Sr7Cu44As23 (Fm-3m): calculated and measured properties

### Volume
| source | value | notes |
|---|---|---|
| r2SCAN meta-GGA | 15.63 Å³/atom | calculated |
| lab | 15.87 Å³/atom | 295 K, diffraction |